Calculated properties

Task: estimate the LDA result for W3NbS7Se in #156.
Answer: density of states within about 0.4 eV of the Fermi level 0.200 states/eV per atom

Experiment gives the (110) surface of InP (F-43m) an ionisation energy of 5.69 eV ((110) face, photoelectric threshold).
Task: estimate the PW91 result for the (110) surface of zinc-blende InP in F-43m (12.5 Å film).
Answer: ionization energy 5.21 eV

Q: What does PBEsol give for C substituting for N (site 4 of 4) in GeSi2N4 in Cc (1 in 16)?
A: The lattice constant a is 6.562 Å, the lattice constant b is 9.325 Å, the lattice constant c is 5.730 Å, the mean distance from the doped site to its 3 nearest neighbours is 1.851 Å and the change in volume per atom is 1.166 %.

Q: What does PBEsol give for the (100) face of TeSe in #5 (22.0-Å-thick slab) (remark: doubtful: it includes the strain energy of another functional's geometry)?
A: The surface energy is 0.51 J/m2.

Q: What does r2SCAN+rVV10 give for Zr_Hf in Hf2TiVN4 in #65 (25% Zr doping) (remark: doubtful)?
A: The density of states within about 0.4 eV of the Fermi level is 0.312 states/eV per atom, the spin polarisation near the Fermi level is -26.21 %, the net spin moment of the cell is 2.946 μB and the largest spin moment on one atom is 2.066 μB.

Task: estimate the PBEsol result for the (100) surface of LaAlTe3 in I-4m2 (8.8 Å film).
Answer: calculated band gap 0.46 eV

Q: What does PBEsol give for Ag2AlGaO4 in #10?
A: The density is 6.829 g/cm³, the mean distance to the nearest neighbour is 1.972 Å, the mean distance from Ga to its 6 nearest neighbours is 1.990 Å and the mean distance from Al to its 6 nearest neighbours is 1.930 Å.

Task: estimate the WC result for the (0001) surface of NaMo3S3 in P63/m (11.1 Å film) (remark: doubtful: it includes the strain energy of another functional's geometry).
Answer: surface energy 1.10 J/m2

Q: What does PBEsol give for In3GaPAs3 in Pmm2?
A: The lattice constant a is 4.189 Å, the lattice constant b is 4.194 Å and the lattice constant c is 11.89 Å.

Experiment gives AgInSe2 (I-42d) a formation enthalpy of -241.8 kJ/mol, or -0.6265 eV/atom.
Task: estimate the LAK result for tetragonal silver indium diselenide (remark: doubtful: it includes the strain energy of another functional's geometry).
Answer: energy of formation -0.60 eV/atom

As measured, ZrTe2 (P-3m1) has a = 3.94 Å (CdI2 type) and a density of 6.38 g/cm³.
Q: What does PBE+D3(BJ) give for zirconium ditelluride in #164?
A: The lattice constant a is 3.875 Å, the lattice constant c is 6.535 Å, the density is 6.768 g/cm³, the mean distance to the nearest neighbour is 2.887 Å and the mean spacing of the layers is 6.535 Å.

Task: estimate the SevenNet-l3i5 (machine-learned potential) result for the (100) face of digallium pentatelluride in #87 (7.9-Å-thick slab).
Answer: surface energy 0.08 J/m2

Task: estimate the r2SCAN result for Th8CdCu3 in #89.
Answer: calculated band gap 0.00 eV

Q: What does PBEsol give for HfVO4 in #119?
A: The lattice constant a is 3.843 Å, the lattice constant c is 9.932 Å, the density is 6.644 g/cm³, the mean distance to the nearest neighbour is 1.946 Å and the mean distance from Hf to its 6 nearest neighbours is 2.054 Å.

Task: estimate the EAM (force field) result for the (010) face of NiAgCu2 in #11 (6.6-Å-thick slab).
Answer: surface energy 1.40 J/m2

Experimentally, GaAlO3 (alloy, R-3c) has a band gap of 6.45 eV (film, XPS energy-loss onset).
Task: estimate the PBEsol+D3 result for V_O^{0} (site 6 of 6) in GaAlO3 in #1 (30 atoms per supercell).
Answer: calculated widest gap near the Fermi level 2.700 eV and calculated gap between filled and empty levels 2.700 eV

Task: estimate the PET-OMAD-S (machine-learned potential) result for Zr_Hf (3-fold site) in Hf8C5 in #166 (1 out of 16).
Answer: substitution energy 0.04 eV

Experimentally, bulk C (diamond, Fd-3m) has a band gap of 5.3 eV (0 K).
Q: What does non-SCC DFTB+LJ (tight binding) give for the (110) face of cubic diamond (carbon) (7.5 Å thick hydrogen-passivated film)?
A: The calculated band gap is 8.37 eV.

Task: estimate the PBE result for a film with its surfaces parallel to the (001) planes of ordered Mg0.5Zn0.5O (~9 Å thick ({100} of the parent cubic lattice), outermost Zn replaced by Sn).
Answer: electron affinity 2.70 eV

Task: estimate the r2SCAN result for Ni3In2Bi2 in #12.
Answer: density of states within about 0.2 eV of the Fermi level 0.471 states/eV per atom

Task: estimate the SCAN result for a sheet of Sn2Ge2Se3S5.
Answer: mean electron mass 0.38 m_e

Task: estimate the r2SCAN+D3(BJ) result for the (100) face of ReGe2 in #12 (16.0-Å-thick slab) (remark: doubtful: it includes the strain energy of another functional's geometry).
Answer: surface energy 2.02 J/m2

Q: What does PET-MAD-S 1.6 (machine-learned potential) give for PtPdGeSi in #26?
A: The volume is 15.6 Å³/atom.

Task: estimate the rev-vdW-DF2 result for Ge substituting for Al (site 2 of 5) in WCrAl10 in P312 (1 in 30).
Answer: density of states within about 0.4 eV of the Fermi level 0.263 states/eV per atom

Task: estimate the PBE result for the (100) face of In2GaSb3 in #119 (9.2-Å-thick slab).
Answer: ionization energy 4.53 eV

Task: estimate the PBE result for the (11-20) surface of Cd3Se2Te in P3m1 (8.8 Å film) (remark: doubtful: it includes the strain energy of another functional's geometry).
Answer: surface energy 0.28 J/m2

Task: estimate the PBEsol result for V_Cu^{0} in Cu2InAlO4 in #164 (32 atoms per supercell).
Answer: mean outward shift of the defect site's first shell of neighbours 0.058 Å and largest shift of a host atom 0.086 Å

Q: What does LDA give for the (100) surface of Sc3RuC4 in Immm (4.9 Å film)?
A: The density of states within about 0.2 eV of the Fermi level is 0.755 states/eV per atom.

When Cu (Fm-3m) is measured, a = 3.61 Å (fcc, 298 K) and the density is 8.96 g/cm³ (cubic, 298 K).
Q: What does PBEsol give for copper?
A: The lattice constant a is 3.564 Å, the density is 9.322 g/cm³, the mean distance to the nearest neighbour is 2.520 Å and the shortest distance between two atoms is 2.520 Å.

Task: estimate the LDA result for the (111) face of IrSi2 in #225 (6.6-Å-thick slab).
Answer: work function 5.19 eV

Q: What does PBEsol give for the (001) face of pyrite-type CdS2 (9.4-Å-thick slab)?
A: The electron affinity is 3.96 eV.

Q: What does HSE06 give for Hg_Al in ScGaAlN3 in #107 (doped at 1 in 5, biaxially strained by -2% in the (001) plane) (remark: doubtful)?
A: The net spin moment of the cell is 1 μB.